DFT results

At the r²SCAN+rVV10+SOC level, HgSnZn2Te4 (space group I-4) shows a volume of 33.4 Å3/atom.
According to LDA, ZrCuGa5 (space group P4/mmm) has a volume of 16.0 Å3/atom.
At the PET-OMat-S+D3(BJ) (machine-learned potential) level, Ga2O3 (space group R-3) shows a volume of 10.4 Å3/atom. Experimentally, Ga2O3 (C2/m) has a volume of 10.44 Å³/atom (273 K, diffraction).
At the r²SCAN level, V3Mn (space group P4/mmm) shows a volume of 12.4 Å3/atom.
At the PET-OMat-S+D3(BJ) (machine-learned potential) level, brookite TiO2 (space group Pbca) (+0.8% uniaxial strain along [001]) shows a volume of 10.9 Å3/atom. When unstrained TiO2 (Pbca) is measured, the volume is 10.72 Å³/atom (diffraction).
According to vdW-DF2, Cu5InP (space group P4/mmm) has a volume of 15.8 Å3/atom.
According to r²SCAN, VPtNi (space group P-6m2) has a volume of 12.9 Å3/atom.
According to GGA-PBEsol, RbInO2 (space group R-3m) (uniaxial [0001] strain of +1.5%) has a volume of 15.4 Å3/atom.
At the vdW-DF-cx level, MgRh2NiC (space group P4/mmm) shows a volume of 12.4 Å3/atom.
According to LDA, C40 VSi2 (space group P6_222) (uniaxial [11-20] strain of +2.4%) has a volume of 12.5 Å3/atom. In experiments on unstrained VSi2 (P6422), the volume is 12.82 Å³/atom (diffraction).
At the r²SCAN level, Cs2AgAuTe2 (space group Amm2) shows a volume of 37.3 Å3/atom.
At the HSE06 level, Ba8PdPtP2 (space group C2/m) shows a volume of 49.2 Å3/atom.
According to r²SCAN+rVV10, Ga3AlSbP3 (space group Pm) has a volume of 22.1 Å3/atom.
At the rMS-RPBEl level, ordered Ga0.8Al0.2P0.8As0.2 (space group Imm2) shows a volume of 21.3 Å3/atom.
According to PET-OMat-S (machine-learned potential), ordered Mg2Zn1.5Hg0.5La (space group Amm2) has a volume of 23.8 Å3/atom.
According to r²SCAN+SOC, Sc3AgZn3Si2 (space group P-62m) has a volume of 16.9 Å3/atom.